First-principles data

Formula	Symmetry	System	Method	Remark	Mean atomic volume [Å^3/atom]	experimental value
Mn3Nb2Si	R-3m, rhombohedral	-	r2SCAN+rVV10	-	13.5	-
L12 AgPt3	Pm-3m, cubic	-	vdW-DF3-opt2	-	15.6	volume 14.83 Å³/atom (diffraction)
Co2NNiZn	P4/mmm, tetragonal	-	HSE	-	10.9	-
Hg2SeTe	P3m1, trigonal	-	r²SCAN	-	32.5	-
MgSeTe2Zn2	Imm2, orthorhombic	-	PET-OMAD-S+D3(BJ) (machine-learned potential)	-	26.5	-
CaMgRh2N2	P4/mmm	-	HSE12s	-	14.5	-
Si3Ge2Sn	P3m1	-1.6% uniaxial strain along [0001]	r²SCAN	-	22.9	-
BaGa4O10Pb3	P1, triclinic	-	GGA-PBEsol	-	15.3	-
CsF6KPb	P3m1, trigonal	(0001) biaxial strain, ε = -3%	SevenNet-0 (machine-learned potential)	-	19.2	-
Cd2Hg2Se5Zn	R3m, rhombohedral	-	DFT-LDA	-	26.5	-
SrIr2Ge2	I4/mmm	-	LAK	-	19.7	-
Bi2Br3IP2Te4	Cm, monoclinic	-	rVV10	-	33.1	-
Mg6SeTe5	R3, rhombohedral	(10-10) biaxial strain, ε = +1%	PET-OMat-S (machine-learned potential)	-	33.5	-
Sc4PdNi2Cu	R-3m	-	MACE-MPA-0 (machine-learned potential)	-	16.9	-
Al2Ni2TaV	P-4m2, tetragonal	-	HSEsol+SOC	-	14.5	-
CaO2Sr	P4/mmm, tetragonal	-	vdW-DF-cx	-	15.5	-
Al3Bi2GaP2	C2, monoclinic	-	HSE	-	25.5	-
AsIn4N3	P3m1, trigonal	-	SOGGA	-	17.9	-
InRu3Zr2	P4/mmm, tetragonal	-	HISS+SOC	-	16.8	-
zinc-blende AlN	-	(001) biaxial strain, ε = -3%	MEAM (force field)	-	10.2	unstrained AlN (P63mc): volume 10.43 Å³/atom (diffraction)
FeGa5Hf	P4/mmm, tetragonal	uniaxial strain ∥ [100]: -3.6%	HSE	-	15.5	-
wurtzite BP	P63mc	-	GGA-PBEsol	-	11.5	BP (F-43m): volume 11.68 Å³/atom (diffraction)
Au2PRbTe4	I222, orthorhombic	-	rev-vdW-DF2	doubtful: it relaxed to a cell whose proportions differ from the given one's by over 8%	34.1	-
CdHgS2	P3m1	4 + 4 superlattice	Stillinger-Weber (force field)	-	25.0	-
FeNiPt2	P4/mmm, tetragonal	-	MACE-MPA-0 (machine-learned potential)	-	13.8	-
Sc2Se2Te	Immm, orthorhombic	at p = 4 GPa	GGA-PBEsol	-	23.7	-
CuHfTaZr	I4/mmm, tetragonal	-	PET-OMat-S (machine-learned potential)	-	18.9	-
CdLa2Si2	Immm, orthorhombic	-	GGA-PBEsol	-	23.8	-
In2NbRh4Ta3	Amm2, orthorhombic	-	PET-OMat-S (machine-learned potential)	-	17.2	-
AsBr3Zn3	Pm, monoclinic	-	PET-OMAD-S (machine-learned potential)	-	27.0	-
Al3CuNiRh	Amm2, orthorhombic	-	r²SCAN	-	13.1	-
CrB-type AlZr	Cmcm, orthorhombic	-	PET-OMat-S (machine-learned potential)	-	19.7	-